Computed values

Calculations on rhombohedral ordered GaAs₀.₆₂₅Sb₀.₃₇₅ (R3m, #160) with GGA-PBEsol yield a lowest q = 0 optical phonon frequency ν_opt (minus sign if imaginary) of 26.61 1/cm, a lattice thermal conductivity at 300 K, averaged over x, y and z of 15.99 W/(m·K), a basal-plane (⊥ c) lattice thermal conductivity at T = 300 K of 17.82 W/(m·K), a c-axis lattice thermal conductivity at 300 K of 12.32 W/(m·K) and a mean phonon thermal conductivity κ_ph at 300 K, excluding phonon-isotope scattering of 16.26 W/(m·K).

With HSE, we obtain for tetragonal HfTiPd (P4/nmm, #129) (lattice fixed to that of HfTiCu) a lowest q = 0 optical phonon frequency ν_opt (minus sign if imaginary) of 74.35 1/cm.

Calculations on C54 TiGe₂ (-0.5% axial strain in the [001] direction) with r²SCAN yield a cell length a of 5.054 Å, a b-axis length of 8.632 Å, a cell parameter along the c axis of 8.688 Å, a density ρ of 6.768 g/cc, a mean NN distance of 2.608 Å and a minimum distance from Ti to its nearest neighbors of 2.608 Å. As measured, TiGe2 (Fddd) has a = 8.618, b = 5.037, c = 8.796 Å (powder XRD, on the paper's own axes). As measured, unstrained TiGe2 (TiSi2 type, Fddd) has a density of 6.69 g/cm³ (X-ray).

Calculations on cubic LiRhIn₂ (Fm-3m, #225) with vdW-DF yield a volume per atom of 18.4 Å^3/atom.

With rVV10, we obtain for monoclinic ZrS₂Br₂ (C2/m, #12) ((001) plane strained biaxially by +1%) (remark: without LO-TO splitting) a highest Γ-point phonon frequency of 515 1/cm.

Calculations on tetragonal SmOBr (P4/nmm, #129) with HSE (remark: doubtful: it relaxed to a cell whose proportions differ from the given one's by over 8%) yield a net magnetic moment μ of 1.67 Bohr magnetons per atom.

With SOGGA, we obtain for orthorhombic LaAg₃In₂ (Cmmm, #65) a formation energy of -0.32 eV per atom.

Calculations on trigonal TaNb₃Ti₂C₃ (P3m1, #156) with PET-MAD-S 1.6 (machine-learned potential) yield a formation energy of -0.71 eV per atom.

Calculations on TiNb2Mo (F-43m) with DFT-LDA yield a N(E) within ~0.2 eV of E_F of 1.414 states/eV per atom and an average band velocity magnitude at E_F of 4.645 10⁵ m/s.

With PET-OMat-S (machine-learned potential), we obtain for orthorhombic MnPt₂ (Immm, #71) (remark: not the ground state) a lowest q = 0 optical phonon frequency ν_opt (minus sign if imaginary) of 90.89 1/cm.

Calculations on cubic CdMnCr₄Se₈ (F-43m, #216) (lattice fixed to that of MgMnCr₄Se₈) with HSE yield a net magnetic moment μ of 1.21 Bohr magnetons per atom.

With optB88-vdW, we obtain for hexagonal FrMgI₃ (P6₃/mmc, #194) a formation energy of -1.64 eV per atom.

With MACE-MPA-0+D3(BJ) (machine-learned potential), we obtain for orthorhombic K₂CuAuO₄ (Amm2, #38) (lattice fixed to that of Rb₂CuAuO₄) (remark: without LO-TO splitting) a highest Γ-point phonon frequency of 608 1/cm.

With r²SCAN, we obtain for cubic YAu₅ (F-43m, #216) a formation energy of -0.48 eV per atom.

Calculations on Cd4Hg2Se4TeS (Cm) with PET-OMAD-S (machine-learned potential) yield a compression modulus of 49 GPa.

Calculations on Y2HfO3 (I4/mmm) with GGA-PBEsol yield a resistivity–mean free path product in the basal plane of 6.622 10⁻¹⁶ Ω m², a ρλ along the c-axis of 10.81 10⁻¹⁶ Ω m² and a Poisson's ratio (Voigt–Reuss–Hill average) of 0.362.

Calculations on monoclinic Sr₂Ca₄TeSe₂S₃ (C2, #5) with GGA-PBEsol yield a mean electronic dielectric constant ε_∞ of 5.602 and a mean long-wavelength refractive index of 2.367.

Calculations on cubic ReO₃ (pressurized to 6 GPa) with HSEsol yield a volume per atom of 12.5 Å^3/atom. When ReO3 (Pm-3m) at ambient pressure is measured, the volume is 13.02 Å³/atom (diffraction).

With r2SCAN+rVV10, we obtain for trigonal TiMnTe₄ (P-3m1, #164) (pressurized to 1.5 GPa) a cell length a of 3.804 Å, a cell parameter along the c axis of 12.40 Å, a density ρ of 6.551 g/cc, a mean NN distance of 2.717 Å, a minimum distance from Te to its nearest neighbors of 2.674 Å and a largest Te–ligand distance in the first coordination shell of 2.760 Å.

With GGA-PBEsol, we obtain for Pt2Cu2AsPS4 (Cm) (at 4 GPa) a lowest q = 0 optical phonon frequency ν_opt (minus sign if imaginary) of 84.00 1/cm.

With AM05, we obtain for tetragonal CoAu (P4/nmm, #129) a net magnetic moment μ of 0.83 Bohr magnetons per atom.

With r²SCAN, we obtain for MgZn5O6 (P-3m1) (at 12 GPa) (remark: without LO-TO splitting) a highest Γ-point phonon frequency of 660 1/cm.

With PET-MAD-S 1.6+D3(BJ) (machine-learned potential), we obtain for trigonal BSeF (P3m1, #156) an isotropic shear modulus μ (Hill approximation) of 24.48 GPa, a Young's modulus (Voigt–Reuss–Hill average) of 58.82 GPa, a C11 of 162.6 GPa, a C12 of 31.52 GPa, a C13 of 2.80 GPa and a C33 of 22.10 GPa.

With GGA-PBEsol, we obtain for monoclinic Cr₂Ta₂C₃ (C2/m, #12) (+3% (010) biaxial strain, out-of-plane dimension fixed) (remark: without LO-TO splitting) a highest Γ-point phonon frequency of 696 1/cm.

Calculations on trigonal MnFe₂Hf₃Sb₆ (P-31m, #162) with LAK yield a N(E) within ~0.4 eV of E_F of 0.421 states/eV per atom.

Calculations on trigonal Cs₃ClI₂ (P-3m1, #164) with GGA-PBEsol yield a static relative permittivity of 5.8.

Calculations on monoclinic Sr₂CuPbTe₄ (P2/m, #10) with PET-OMat-S (machine-learned potential) (remark: without LO-TO splitting) yield a highest Γ-point phonon frequency of 154 1/cm.

With HSE, we obtain for rhombohedral MgZn₆Se₆Te (R3m, #160) a calculated energy gap of 1.32 eV.

With r²SCAN, we obtain for tetragonal Cs₂TeCl₄I₂ (I4/mmm, #139) (pressurized to 4.5 GPa) a volume per atom of 30.9 Å^3/atom.

With rVV10, we obtain for monoclinic AgNCO (P2₁/m, #11) ((001) plane strained biaxially by +2%) a volume per atom of 15.4 Å^3/atom. In experiments on unstrained AgNCO (P21/m), the volume is 14.89 Å³/atom (diffraction).

With r²SCAN, we obtain for monoclinic Ta₂CrMn₂Fe (C2/m, #12) (remark: doubtful) a volume per atom of 13.7 Å^3/atom.

With TPSS, we obtain for YCoH6 (R-3m) a hole effective mass m_h* harmonically averaged over directions of 0.385 m_e.